| Formula | Symmetry | Case | experimental value | Method | Remark | Result |
|---|---|---|---|---|---|---|
| Cd2GeAs4 | Pnma | Tl_{Ge}, 1 in every 4 substituted | - | HSE | doubtful: the k-points may have missed a band edge, or a crossing of bands | calculated largest eigenvalue gap in the neighborhood of the Fermi level 0.700 eV |
| ZnCd5S6 | Pm | Al_{Cd} (site 1 of 5), 1 in every 20 substituted | - | r²SCAN | - | calculated largest eigenvalue gap in the neighborhood of the Fermi level 1.618 eV; calculated E_gap (HOMO-LUMO) 0.000 eV |
| ZnHgCd2Te4 | Amm2 | - | - | GW (G₀W₀@r²SCAN) | - | calculated largest eigenvalue gap in the neighborhood of the Fermi level 0.978 eV; calculated E_gap (HOMO-LUMO) 0.978 eV |
| delafossite InAgO2 | - | - | band gap 2.05 eV (3-layer polytype, powder, diffuse reflectance) | r²SCAN+rVV10 | - | calculated largest eigenvalue gap in the neighborhood of the Fermi level 0.719 eV; calculated E_gap (HOMO-LUMO) 0.719 eV |